Within r2SCAN, Ga substituting for Ti in Ti3AlC (Pm-3m) (1 in 24) is found to have a substitution energy E_sub of 2.0 eV. FeN4 (P-1) was studied in PBEsol+DMFT, where its largest lasting magnetic moment of any d shell in the paramagnetic regime equals 0.262 Bohr magnetons and its max. instantaneous d moment equals 1.332 Bohr magnetons. Within PBEsol, BaRh3Ge2 (Imma) is found to have an average DOS within approximately ±0.4 eV of the Fermi level of 0.404 states/eV per atom. rhombohedral Pb2Sn2S3Se(10-10) (R-3m, No. 166) (t_film = 3.6 Å) was studied in LDA (remark: doubtful: it includes the strain energy of another functional's geometry), where its surface formation energy equals 0.5 J/m^2. Within PBEsol, a (110) film of MnAl4 (about 9 Å thick ({210} on the underlying cubic axes)) is found to have an average DOS within approximately ±0.2 eV of the Fermi level of 0.544 states/eV per atom, a spin polarization near EF of 4.36 % and a max. atomic spin moment ms of 1.926 Bohr magnetons. A Sn dopant on a Si site (SnSi) (11-fold site) in triclinic Fe3Al2Si3 (P-1, No. 2) (dopant: Sn, 4.17%) was studied in HSE06, where its calculated maximum bandgap in the neighbourhood of the Fermi energy equals 0.968 eV and its calculated HOMO-LUMO energy gap ΔEHL equals 0.968 eV. Experiment gives undoped Fe3Al2Si3 (P-1) a band gap of 0.18 eV (polycrystal, Arrhenius plot of resistivity). Within HSE06, orthorhombic RhNi3Si2(110) (Pmc21, No. 26) (t_film = 9.6 Å) is found to have a vacuum work function of 4.6 eV. Within r2SCAN, tetragonal Ta2Co (I4/mcm, No. 140) is found to have a calculated band gap of 0.0 eV. As measured, Ta2Co (I4/mcm) has a band gap of 0 eV (C16, a metal, no gap). Within r2SCAN, an In dopant on a Si site (InSi) (next to 1 Ge and 3 Si) in monoclinic ordered Si0.5Ge0.25Sn0.25 (P2/m, No. 10) (1/16 substitution) is found to have a substitution energy E_sub of -0.3 eV. Within rVV10, a 2D sheet of monoclinic MnGeS4 (C2/m, No. 12) (2-layer) is found to have a magnetic moment per atom of 0.5 Bohr magnetons per atom. The (100) surface of TiW2NbO8 (Cmmm) (10.1 Å film) was studied in r2SCAN, where its average DOS within approximately ±0.2 eV of the Fermi level equals 0.288 states/eV per atom. MgZn3S4 (Cm) was studied in HISS, where its calculated band gap equals 4.1 eV. In the lab, Zn0.75Mg0.25S (alloy, P63mc) shows a band gap of 3.95 eV (film, 300 K, optical transmission).